DFT results

Crystal & Symmetry & Case & measured & Method & Remark & Result \\
\hline
trigonal In$_3$NPAs & P3m1 & - & - & PET-OMat-S (machine-learned potential) & - & elastic modulus C$_{44}$ 24.98 GPa; isotropic Poisson ratio (VRH) 0.313; Vickers hardness (empirical model) 4.063 GPa; isotropic aggregate V$_P$ 4.273 km s⁻¹; transverse sound velocity v$_t$ of the polycrystalline aggregate 2.231 km s⁻¹; Debye characteristic temperature from elastic data 258.4 K \\
L10 FeNi & - & -2% axial strain in the [110] direction & unstrained FeNi (P4/mmm): volume = 11.49 Å³/atom (diffraction) & DFT-LDA & - & cell volume per atom 10 Å³ per atom \\
rhombohedral MgCdS$_2$ & R$\bar{3}$m & -0.8% axial strain in the [11$\bar{2}$0] direction & - & SevenNet-l3i5 (machine-learned potential) & - & cell volume per atom 19 Å³ per atom \\
B31 rhodium monogermanide & - & +1.6% axial strain in the [100] direction & RhGe (orthorhombic MnP-type, Pnma): a = 5.704, b = 3.215, c = 6.504 Å (Pnma setting, single crystal X-ray diffraction, on the paper's own axes); unstrained RhGe (Pnma): density = 9.7 g/cm³ (experimental, not X-ray) & r2SCAN meta-GGA & - & unit-cell parameter a 5.751 Å; lattice parameter b 3.272 Å; unit cell dimension c 6.439 Å; density ρ 9.624 g/cm³; mean nearest-neighbour distance 2.478 Å; d$_{min}$(Ge–first shell) 2.478 Å \\
monoclinic TiTaRu$_2$Si$_4$ & P2/m & using the TiTaNi$_2$Si$_4$ cell parameters & - & r2SCAN meta-GGA & - & D(E) averaged from about 0.2 eV below to about 0.2 eV above E$_F$ 0.587 states/eV per atom \\
tetragonal WAl$_3$ & I4/mmm & - & - & PET-OMat-S (machine-learned potential) & - & cell volume per atom 15 Å³ per atom \\
Cu2In2SeS3 & C2 & - & - & GGA-PBEsol & - & polycrystalline shear modulus in the Voigt-Reuss-Hill approximation 25.59 GPa; E$_{Hill}$ 68.69 GPa; isotropic Poisson ratio (VRH) 0.342; isotropic aggregate V$_P$ 4.561 km s⁻¹; transverse sound velocity v$_t$ of the polycrystalline aggregate 2.234 km s⁻¹; Debye characteristic temperature from elastic data 268.5 K \\
wurtzite CdS & P63mc & - & electronic permittivity = 5.31 (wurtzite), refractive index = 2.6 (at 500 nm, 298 K) & GGA-PBEsol & doubtful & relative permittivity ε$_r$ (electronic contribution, averaged over directions) 6.264; direction-averaged n(0) 2.503 \\